1. HfPdNiAl in P6_3mc: r²SCAN V/N 15.5 A^3/atom
2. KRuO3 in Pm-3m: r²SCAN formation energy per atom -1.35 eV per atom
3. ZrAl2 (zirconium dialuminide) in P6_222: GGA-PBEsol (remark: without LO-TO splitting) highest Γ-point phonon frequency 287 cm⁻¹
4. Ta8SeS3 in I4mm, under 3 GPa pressure: rev-vdW-DF2 reflectivity at 589 nm 52.46 %, real refractive index (589 nm) 3.034, imaginary refractive index (589 nm) 3.042, real refractive index (193 nm) 1.933, imaginary refractive index (193 nm) 2.637
5. MgCd2HgS4 in P3m1: PET-OMat-S (machine-learned potential) V/N 25.6 A^3/atom
6. ZrGeO4 (zirconium germanate) in Cmmm: r²SCAN V/N 11.1 A^3/atom [experiment: ZrGeO4 (I41/a): volume 10.41 Å³/atom (diffraction)]
7. SrNiH6 in R-3m: MACE-MPA-0+D3(BJ) (machine-learned potential) C44 23.30 GPa, Poisson's ratio from the Hill-averaged bulk and shear moduli 0.279, longitudinal sound speed in the polycrystalline material 4.755 km s⁻¹, polycrystalline transverse sound velocity 2.635 km s⁻¹, Debye temperature from elastic constants 418.3 K
8. Pb5CdSe3Te3 in P3m1: LDA (remark: doubtful: it includes the strain energy of another functional's geometry) formation energy per atom -0.41 eV per atom
9. Pd2Pt6In in Imm2, biaxial ε∥ = +1.5%, (100) plane: r²SCAN V/N 15.7 A^3/atom
10. HfZr4Ag in P4/mmm: PET-OMat-S (machine-learned potential) compression modulus 92 GPa
11. SiH8 in I-4m2, at 1 GPa: HSE06+D3 mass per unit volume 0.675 g cm⁻³, average nearest-neighbor distance 1.154 angstrom
12. Mn3Cu in Pmmn, uniaxial strain ∥ [001]: -2.25%, transverse dimensions constant: r²SCAN (remark: doubtful) electronic density of states near the Fermi level (within about 0.2 eV) 0.839 states/eV per atom, spin polarisation in the vicinity of the Fermi level -34.11 %, maximum spin magnetic moment on a single atom 2.685 μB
13. Ta5Cu in P4/mmm: SevenNet-l3i5 (machine-learned potential) V/N 17.3 A^3/atom
14. Sc3SnN2 in P6_3/mmc: r²SCAN C33 271.7 GPa, C44 91.21 GPa, Poisson's ratio from the Hill-averaged bulk and shear moduli 0.209, longitudinal sound speed in the polycrystalline material 7.226 km s⁻¹, polycrystalline transverse sound velocity 4.384 km s⁻¹, Debye temperature from elastic constants 584.9 K
15. Sn3SeTe2 in P-3m1: GGA-PBEsol V/N 29.4 A^3/atom
16. Cd3Mg3TeS3Se2 in Cm: evGW0@r2SCAN computed E_gap 2.68 eV